Relaxed structures from a DFT study of interstitial Pd in As2Se3 (C2/m)

They can include metastable forms and reference structures, such as a clean host or a free molecule. Learned potentials proposed many of the starting structures, and made any amorphous part.

A periodic cell (As20PdSe30, charge +3, net moment 1 μB), relaxed in r2SCAN+rVV10:
51
Lattice="-0.8078 0 9.4708 6.8407 -9.333 0.0162 6.8407 9.333 0.0162" pbc="T T T"
Se 4.989 5.527 0.095
Se 12.071 -0.221 0.313
Se 5.053 1.881 0.334
Se 4.997 -5.642 0.409
Se 4.891 -1.858 0.449
As 9.386 -3.799 1.312
As 2.516 -1.919 1.296
As 9.573 -0.128 1.337
As 2.754 1.836 1.365
As 9.476 3.703 1.476
Pd 6.567 5.934 1.984
Se 6.402 8.293 2.165
Se 7.132 -3.773 2.629
Se 7.292 -0.049 2.712
Se 7.003 3.61 2.745
Se 7.213 -7.391 2.937
Se 3.525 3.765 3.144
Se 3.272 -3.783 3.233
Se 10.314 -1.943 3.222
Se 3.567 -0.035 3.168
Se 10.436 1.831 3.163
As 7.815 5.45 4.02
As 8.077 -1.952 4.09
As 8.152 -5.504 4.15
As 1.52 0.287 4.354
As 8.402 1.531 4.353
As 4.857 1.79 5.223
As 11.696 -0.002 5.321
As 4.75 5.537 5.347
As 4.935 -5.635 5.447
As 4.92 -1.957 5.384
Se 9.367 0.007 6.112
Se 2.512 1.798 6.087
Se 9.359 -3.742 6.305
Se 2.683 -1.959 6.344
Se 9.481 3.646 6.463
Se 5.885 -0.012 6.598
Se 5.863 -7.524 6.722
Se 5.699 3.617 6.698
Se 5.692 7.475 6.718
Se 5.903 -3.795 6.78
As 10.138 -2.006 8.09
As 3.355 -0.154 8.149
As 10.133 2.028 8.246
As 3.343 3.586 8.229
As 3.395 -3.744 8.281
Se 1.099 -0.022 9.102
Se 7.815 -5.666 9.245
Se 7.787 -1.886 9.238
Se 7.883 1.777 9.226
Se 7.887 5.561 9.155

A periodic cell (As20PdSe30, charge +4), relaxed in HSE06:
51
Lattice="-0.8078 0 9.4708 6.8407 -9.333 0.0162 6.8407 9.333 0.0162" pbc="T T T"
Pd 6.841 -3.733 0.019
Se 5.035 -5.499 0.186
Se 5.033 -1.971 0.186
Se 11.876 0.072 0.278
Se 5.037 1.797 0.263
Se 5.114 5.6 0.263
As 2.652 -1.938 1.333
As 2.733 1.741 1.348
As 9.719 -3.734 1.415
As 9.575 0.127 1.365
As 9.502 3.81 1.355
Se 7.107 -3.736 2.601
Se 7.191 3.716 2.641
Se 7.193 7.484 2.639
Se 7.127 -7.486 2.668
Se 7.126 0.019 2.664
Se 3.452 -3.73 3.125
Se 3.454 0.038 3.145
Se 10.296 1.827 3.161
Se 10.297 -1.858 3.328
Se 3.459 3.72 3.302
As 8.056 -5.65 4.001
As 8.052 -1.819 4
As 1.221 0.007 4.034
As 8.06 1.858 4.047
As 8.098 5.597 4.087
As 4.773 5.601 5.415
As 4.823 -5.646 5.506
As 4.82 -1.819 5.508
As 11.655 0.009 5.473
As 4.813 1.859 5.456
Se 2.576 -1.854 6.189
Se 9.419 3.724 6.197
Se 2.579 1.826 6.345
Se 9.421 -3.737 6.381
Se 9.42 0.039 6.362
Se 5.749 -7.485 6.84
Se 5.748 0.02 6.84
Se 5.769 -3.732 6.908
Se 5.681 3.716 6.867
Se 5.682 7.483 6.864
As 3.155 -3.731 8.089
As 3.302 0.125 8.142
As 10.216 -1.941 8.167
As 10.141 1.74 8.157
As 3.382 3.805 8.154
Se 0.997 0.069 9.226
Se 7.841 1.793 9.244
Se 7.761 5.599 9.241
Se 7.842 -5.494 9.32
Se 7.84 -1.968 9.321

A periodic cell (As20PdSe30, charge +3, net moment 1 μB), relaxed in HSE06 with forces of up to 0.14 eV/Å left:
51
Lattice="-0.8078 0 9.4708 6.8407 -9.333 0.0162 6.8407 9.333 0.0162" pbc="T T T"
Se 5.072 -5.616 0.278
Se 5.066 -1.847 0.279
Se 11.814 0.007 0.3
Se 4.971 1.859 0.282
Se 4.941 5.602 0.594
As 9.392 -3.728 1.147
As 2.792 -1.908 1.283
As 9.492 0.089 1.302
As 2.646 1.779 1.283
As 9.636 3.773 1.299
Se 7.057 -7.443 2.746
Se 7.049 -0.017 2.738
Se 7.158 3.847 2.745
Se 6.978 -3.733 2.804
Se 7.15 7.347 2.754
Se 10.235 -1.815 3.12
Se 3.406 3.682 3.105
Pd 5.095 5.601 3.122
Se 3.596 -3.735 3.215
Se 3.376 0.071 3.266
Se 10.217 1.794 3.284
As 8.022 -5.522 4.112
As 8.009 -1.935 4.106
As 1.13 0.042 4.066
As 7.966 1.828 4.076
As 8.254 5.597 4.161
As 4.839 -5.605 5.385
As 4.837 -1.862 5.387
As 11.681 0.009 5.402
As 4.84 1.857 5.387
As 4.827 5.598 5.546
Se 9.386 -3.73 6.142
Se 2.626 -1.867 6.299
Se 9.47 3.73 6.317
Se 9.464 -0.074 6.387
Se 2.622 1.942 6.369
Se 5.791 -3.734 6.728
Se 5.871 3.731 6.689
Se 5.871 7.465 6.689
Se 5.776 -7.496 6.757
Se 5.773 0.028 6.764
As 3.391 -3.736 8.091
As 10.131 -1.714 8.181
As 3.388 -0.052 8.18
As 10.231 1.919 8.196
As 3.286 3.58 8.167
Se 7.856 -5.65 9.096
Se 7.859 -1.817 9.094
Se 1.035 -0.095 9.194
Se 7.879 1.961 9.207
Se 7.936 5.596 9.247

A periodic cell (As20PdSe30, charge +2), relaxed in HSE06 with forces of up to 0.11 eV/Å left:
51
Lattice="-0.8078 0 9.4708 6.8407 -9.333 0.0162 6.8407 9.333 0.0162" pbc="T T T"
Se 5.079 -5.597 0.246
Se 5.076 -1.867 0.247
Se 11.803 0.002 0.329
Se 4.965 1.865 0.308
Se 4.972 5.606 0.633
As 9.435 -3.728 1.223
As 2.786 -1.893 1.265
As 2.665 1.83 1.332
As 9.626 3.756 1.281
As 9.504 0.034 1.353
Se 7.02 -7.475 2.727
Se 6.931 -3.736 2.732
Se 7.007 0.018 2.718
Se 7.181 3.8 2.747
Se 7.175 7.385 2.749
Se 3.332 3.701 3.136
Pd 5.17 5.607 3.129
Se 3.599 -3.736 3.237
Se 10.146 -1.83 3.156
Se 3.408 0.088 3.265
Se 10.254 1.773 3.281
As 7.927 -5.551 4.061
As 7.902 -1.905 4.054
As 1.157 0.027 4.063
As 8 1.836 4.074
As 8.261 5.593 4.161
As 4.829 -5.613 5.369
As 4.827 -1.853 5.371
As 11.686 -0.001 5.407
As 4.845 1.867 5.391
As 4.87 5.601 5.534
Se 9.438 -3.73 6.15
Se 2.619 -1.846 6.275
Se 9.463 3.712 6.292
Se 9.468 -0.089 6.403
Se 2.627 1.959 6.385
Se 5.797 -7.504 6.727
Se 5.771 -3.733 6.721
Se 5.792 0.036 6.735
Se 5.895 3.731 6.7
Se 5.896 7.468 6.704
As 3.39 -3.737 8.091
As 10.131 -1.734 8.189
As 3.366 -0.042 8.191
As 10.207 1.907 8.209
As 3.287 3.602 8.174
Se 7.872 -5.637 9.114
Se 7.873 -1.834 9.113
Se 1.045 -0.113 9.172
Se 7.889 1.981 9.182
Se 7.929 5.597 9.261

A periodic cell (As20PdSe30, charge +1, net moment 1 μB), relaxed in HSE06:
51
Lattice="-0.8078 0 9.4708 6.8407 -9.333 0.0162 6.8407 9.333 0.0162" pbc="T T T"
Se 5.065 -5.601 0.241
Se 5.067 -1.864 0.242
Se 11.806 0.006 0.34
Se 4.966 1.863 0.325
Se 4.961 5.603 0.508
As 9.452 -3.731 1.245
As 2.787 -1.874 1.27
As 9.515 0.004 1.337
As 2.675 1.863 1.32
As 9.624 3.742 1.283
Se 7.006 -7.483 2.706
Se 6.939 -3.735 2.685
Se 7.003 0.02 2.702
Se 7.181 3.777 2.74
Se 7.182 7.422 2.74
Se 3.303 3.71 3.149
Pd 5.231 5.605 3.114
Se 3.587 -3.735 3.233
Se 10.136 -1.844 3.165
Se 3.417 0.071 3.245
Se 10.257 1.791 3.264
As 7.895 -5.579 4.03
As 7.887 -1.887 4.027
As 1.176 0.027 4.063
As 8.014 1.837 4.077
As 8.234 5.598 4.138
As 4.81 -5.614 5.366
As 4.811 -1.852 5.369
As 11.678 -0.009 5.438
As 4.841 1.876 5.424
As 4.935 5.601 5.559
Se 9.5 -3.732 6.242
Se 2.602 -1.848 6.278
Se 9.442 3.716 6.293
Se 9.462 -0.069 6.373
Se 2.624 1.937 6.356
Se 5.789 -7.487 6.738
Se 5.765 -3.734 6.709
Se 5.789 0.02 6.743
Se 5.873 3.705 6.801
Se 5.871 7.495 6.803
As 3.376 -3.735 8.101
As 10.157 -1.8 8.19
As 3.358 -0.009 8.178
As 10.197 1.873 8.193
As 3.316 3.666 8.175
Se 7.873 -5.625 9.122
Se 7.872 -1.845 9.122
Se 1.056 -0.084 9.175
Se 7.896 1.948 9.188
Se 7.932 5.598 9.242

A periodic cell (As20PdSe30), relaxed in HSE06:
51
Lattice="-0.8078 0 9.4708 6.8407 -9.333 0.0162 6.8407 9.333 0.0162" pbc="T T T"
Se 5.173 -5.474 0.179
Se 4.952 -1.729 0.29
Se 11.922 0.037 0.389
Se 4.963 5.515 0.366
Se 4.844 1.91 0.458
As 9.697 3.79 1.069
As 2.666 -2.033 1.241
As 9.635 -0.039 1.252
As 2.578 1.699 1.389
As 9.252 -3.795 1.56
Se 6.951 -3.352 2.536
Se 7.097 0.303 2.73
Se 7.162 3.731 2.74
Se 7.025 7.336 2.689
Se 6.987 -7.685 2.923
Se 3.462 -3.625 3.084
Se 3.371 -0.014 3.119
Se 3.268 3.779 3.224
Se 10.179 -1.769 3.253
Se 10.407 1.858 3.38
As 7.903 -1.657 3.984
As 8.087 5.584 4.031
As 1.177 -0.225 4.083
As 8.098 1.983 4.157
As 8.119 -6.092 4.436
Pd 6.439 -4.388 4.754
As 4.752 -6.091 5.066
As 4.768 1.985 5.347
As 11.694 -0.225 5.418
As 4.964 -1.658 5.517
As 4.782 5.583 5.473
Se 2.461 1.86 6.124
Se 2.69 -1.768 6.251
Se 9.604 3.781 6.275
Se 9.407 -3.622 6.416
Se 9.502 -0.016 6.388
Se 5.882 -7.686 6.578
Se 5.769 0.3 6.771
Se 5.713 3.731 6.761
Se 5.843 7.337 6.813
Se 5.919 -3.353 6.968
As 3.62 -3.8 7.942
As 10.291 1.699 8.113
As 3.23 -0.043 8.246
As 10.203 -2.039 8.263
As 3.176 3.788 8.436
Se 8.027 1.905 9.045
Se 0.944 0.034 9.111
Se 7.909 5.515 9.142
Se 7.917 -1.73 9.21
Se 7.699 -5.478 9.327

A periodic cell (As20PdSe30, charge +2, net moment 2 μB), relaxed in HSE06:
51
Lattice="-0.8078 0 9.4708 6.8407 -9.333 0.0162 6.8407 9.333 0.0162" pbc="T T T"
Se 5.048 -5.615 0.274
Se 5.047 -1.85 0.276
Se 11.806 0.013 0.305
Se 4.963 1.857 0.291
Se 4.936 5.602 0.421
As 9.409 -3.73 1.142
As 2.783 -1.889 1.28
As 9.501 0.064 1.286
As 2.656 1.806 1.268
As 9.624 3.757 1.294
Se 7.148 3.831 2.748
Se 7.052 -7.436 2.758
Se 7.011 -3.733 2.755
Se 7.051 -0.029 2.756
Se 7.146 7.372 2.754
Se 10.246 -1.817 3.138
Se 3.406 3.679 3.125
Pd 5.113 5.598 3.121
Se 3.595 -3.734 3.203
Se 3.389 0.047 3.239
Se 10.228 1.818 3.258
As 8.019 -5.543 4.089
As 8.017 -1.923 4.087
As 1.159 0.036 4.078
As 7.995 1.833 4.091
As 8.248 5.6 4.141
As 4.822 -5.6 5.384
As 4.823 -1.866 5.386
As 11.671 0.001 5.439
As 4.833 1.865 5.426
As 4.887 5.599 5.593
Se 9.453 -3.733 6.244
Se 2.608 -1.869 6.291
Se 9.447 -0.042 6.347
Se 2.608 1.908 6.33
Se 9.449 3.737 6.307
Se 5.793 -3.733 6.717
Se 5.77 -7.477 6.768
Se 5.772 0.009 6.772
Se 5.842 3.702 6.815
Se 5.84 7.497 6.814
As 3.376 -3.734 8.099
As 10.147 -1.778 8.173
As 3.372 -0.027 8.158
As 10.213 1.892 8.172
As 3.305 3.643 8.16
Se 7.847 -5.638 9.104
Se 7.847 -1.83 9.104
Se 1.043 -0.064 9.18
Se 7.883 1.929 9.196
Se 7.938 5.598 9.214

A periodic cell (As20PdSe30, charge +4), relaxed in DD-RSH-CAM:
51
Lattice="-0.8078 0 9.4708 6.8407 -9.333 0.0162 6.8407 9.333 0.0162" pbc="T T T"
Pd 6.841 -3.733 0.019
Se 5.026 -5.506 0.192
Se 5.025 -1.964 0.191
Se 11.886 0.075 0.278
Se 5.047 1.794 0.263
Se 5.129 5.6 0.271
As 2.64 -1.928 1.33
As 2.723 1.758 1.346
As 9.721 -3.734 1.418
As 9.565 0.109 1.362
As 9.488 3.799 1.351
Se 7.119 -3.736 2.612
Se 7.179 3.711 2.645
Se 7.181 7.489 2.644
Se 7.133 -7.471 2.666
Se 7.132 0.002 2.661
Se 3.449 -3.73 3.127
Se 3.455 0.034 3.147
Se 10.296 1.831 3.163
Se 10.31 -1.859 3.331
Se 3.472 3.721 3.306
As 8.063 -5.64 4.025
As 8.058 -1.828 4.024
As 1.216 0.011 4.044
As 8.055 1.852 4.057
As 8.093 5.597 4.099
As 4.817 1.855 5.446
As 4.777 5.601 5.403
As 4.817 -5.637 5.482
As 4.814 -1.828 5.483
As 11.661 0.014 5.464
Se 2.563 -1.855 6.186
Se 9.406 3.725 6.194
Se 2.579 1.831 6.343
Se 9.424 -3.737 6.379
Se 9.42 0.035 6.361
Se 5.744 -7.469 6.843
Se 5.741 0.004 6.842
Se 5.758 -3.731 6.897
Se 5.693 3.711 6.862
Se 5.694 7.488 6.86
As 3.154 -3.732 8.087
As 3.312 0.107 8.144
As 10.23 -1.931 8.171
As 10.152 1.758 8.16
As 3.395 3.795 8.158
Se 0.987 0.072 9.226
Se 7.832 1.79 9.244
Se 7.746 5.598 9.233
Se 7.85 -5.501 9.316
Se 7.849 -1.961 9.316
